DFT results

Task: estimate the GGA-PBEsol result for trigonal CGe4Si (space group P3m1, No. 156).
Answer: energy of formation 0.41 eV per atom

Task: estimate the r²SCAN result for trigonal SrMgAu2Ga2 (space group P-3m1, No. 164).
Answer: lattice constant a 4.466 Å, lattice constant c 7.434 Å, density 8.345 g/cm³ and mean distance to the nearest neighbour 2.777 Å

Q: What does GGA-PBEsol give for hexagonal Sc2TeSe (space group P-6m2, No. 187) (uniaxial strain ε = +4.5% along [0001])?
A: The resistivity times mean free path, ρλ (in the basal plane) is 16.97 10⁻¹⁶ Ω m², the resistivity times mean free path, ρλ (along c) is 15.07 10⁻¹⁶ Ω m², the energy relative to the unstrained cell is 10.70 meV/atom and the uniaxial stress, positive in tension is 3.012 GPa.

Q: What does PET-MAD-S 1.6 (machine-learned potential) give for monoclinic CaMg5Se6 (space group C2/m, No. 12) (P = 8 GPa)?
A: The volume is 19.3 Å³ per atom.

Task: estimate the HSE result for PtNiGeSi (space group Pmm2) (at 5 GPa).
Answer: lowest optical phonon at the zone centre (negative if imaginary) 135.0 cm⁻¹

Q: What does r²SCAN+rVV10 give for trigonal Ta2WSnSe8 (space group P3m1, No. 156)?
A: The density of states within about 0.4 eV of the Fermi level is 0.421 states/eV per atom.

Task: estimate the r²SCAN+SOC result for LaCuAl2Ga (space group I4mm) (-1.5% biaxial strain in the (001) plane).
Answer: density of states within about 0.2 eV of the Fermi level 0.267 states/eV per atom, energy relative to the unstrained cell 3.550 meV/atom and mean in-plane stress, positive in tension -2.013 GPa

Q: What does HSE give for BeCu2SiSe4 (space group I-42m)?
A: The theoretical band gap is 1.78 eV.

Task: estimate the r²SCAN result for orthorhombic Pd5Hf (space group Cmmm, No. 65).
Answer: density 12.64 g/cm³, mean distance to the nearest neighbour 2.773 Å, lattice constant a 3.998 Å, lattice constant b 11.70 Å, lattice constant c 3.991 Å and mean distance from the Hf site to its 12 nearest neighbours 2.793 Å

Task: estimate the r²SCAN result for monoclinic CsRbK2Cd4As4 (space group C2/m, No. 12) (uniaxial strain ε = -1.2% along [001]).
Answer: volume 31.6 Å³ per atom

Q: What does PET-OMat-S+D3(BJ) (machine-learned potential) give for cubic NaLi3ZrSe4 (space group P-43m, No. 215)?
A: The lowest optical phonon at the zone centre (negative if imaginary) is 55.93 cm⁻¹.

Q: What does MACE-MPA-0 (machine-learned potential) give for tetragonal InAl2NP2 (space group I-4m2, No. 119)?
A: The shear modulus (Hill average) is 38.96 GPa, the Young's modulus (Hill average) is 103.9 GPa, the elastic constant C11 is 172.9 GPa, the elastic constant C12 is 64.17 GPa, the elastic constant C13 is 85.17 GPa and the elastic constant C33 is 123.4 GPa.

Q: What does r²SCAN give for InB3As2SbP (space group Pm)?
A: The density of states within about 0.2 eV of the Fermi level is 0.211 states/eV per atom.

Task: estimate the r²SCAN result for monoclinic Zn2GaAl (space group C2/m, No. 12) (P = 16 GPa) (remark: without LO-TO splitting).
Answer: top optical phonon 338 cm⁻¹

Q: What does GGA-PBEsol give for rhombohedral In2Al2P3Sb (space group R3m, No. 160)?
A: The volume is 24.9 Å³ per atom.

Task: estimate the r²SCAN result for tetragonal BaMgZrSe4 (space group P4/nbm, No. 125) ((001) biaxial strain, ε = +0.8%).
Answer: theoretical smallest direct gap 2.811 eV

Q: What does LDA give for monoclinic Ir4In4AlB (space group C2/m, No. 12)?
A: The volume is 16.3 Å³ per atom.

Q: What does SOGGA give for orthorhombic RbMgAuS2 (space group Cmme, No. 67)?
A: The mean electron mass is 0.37 electron masses.

Q: What does GGA-PBEsol give for trigonal VTi2SiC4 (space group P3m1, No. 156) (uniaxial strain ε = -1% along [11-20])?
A: The volume is 11.7 Å³ per atom.

Task: estimate the LDA result for Ti2ZnN MAX phase.
Answer: density of states within about 0.2 eV of the Fermi level 0.559 states/eV per atom

Q: What does PBEsol+DMFT give for CsCl-type RhGa?
A: The largest lasting moment of a d shell in the paramagnet is 0.059 μB, the largest instantaneous moment of a d shell is 1.171 μB and the mass enhancement of the quasiparticles is 1.085.

Q: What does PBEsol+DMFT give for Ti3AlN (space group Pm-3m)?
A: The largest lasting moment of a d shell in the paramagnet is 0.206 μB, the largest instantaneous moment of a d shell is 1.607 μB and the mass enhancement of the quasiparticles is 1.250.

Q: What does GGA-PBEsol give for rhombohedral BaRhZn2 (space group R-3m, No. 166)?
A: The energy of formation is -0.29 eV per atom.

Q: What does HSE12+SOC give for ScTe (space group P-6m2)?
A: The volume is 25.1 Å³ per atom.
Experimentally, ScTe (P63/mmc) has a volume of 24.71 Å³/atom (293 K, diffraction).